Simulation summary

Crystal; Space group; Case; Method; Result; measured
ScAlTe2H2; #25; pressurized to 8 GPa; DFT-r2SCAN; N(E) within ~0.2 eV of E_F 0.148 states/eV per atom; -
inverse perovskite Ba3PbO; -; -; MACE-MPA-0 (machine-learned potential); volume per atom 33.9 Å³/atom; volume = 32.54 Å³/atom (diffraction)
chalcopyrite CuInSe2; -; under biaxial strain of +1% in the (001) plane; WC; calculated electronic band gap 0.00 eV; unstrained CuInSe2 (I-42d): band gap = 1.04 eV (298 K)
B2 LaHg; -; -; rSCAN; formation energy from the elements -0.56 eV per atom; -
intermetallic VCr2Sn; #40; -; MACE-MPA-0 (machine-learned potential); wavenumber of the lowest-lying optical phonon at the Brillouin zone centre (negative if imaginary) -32.40 1/cm; -
ordered Na0.5Li0.5BO2; #82; pressurized to 3 GPa; DFT-PBE; volume per atom 8.0 Å³/atom; -
titanium tantalum oxide TiTaO4; #119; -; DFT-r2SCAN; net magnetic moment μ 0.13 Bohr magnetons per atom; -
AlTaN2O; #12; (001) in-plane biaxial strain of +2.4%, no out-of-plane cell relaxation; DFT-PBEsol; "harmonic mean of the directional hole effective masses 0.844 mₑ; energy difference ΔE with respect to the unstrained lattice 19.58 meV per atom; average in-plane stress (tensile positive) 10.90 GPa"; -
rubidium cobalt fluoride RbCoF3; #221; -; PET-OMat-S (machine-learned potential); "shear modulus (VRH average) 33.63 GPa; Hill-averaged Young's modulus 86.57 GPa"; shear modulus = 39.68 GPa (cubic perovskite, 295 K, Hill average of single-crystal elastic constants, ultrasonic pulse)
SrAg4CaO4; C2; -; r2SCAN+rVV10; CBM effective mass 0.95 mₑ; -
sodium nickel fluoride Na2NiF6; #225; -; CHGNet 0.3.0 (machine-learned potential); "v_L (polycrystal) 4.085 km/s; v_t (polycrystal) 1.993 km/s; Debye characteristic temperature from elastic data 288.4 K"; -
Ba2AlTaO6; P4/mmm; -; DFT-PBE; formation energy from the elements -2.94 eV per atom; -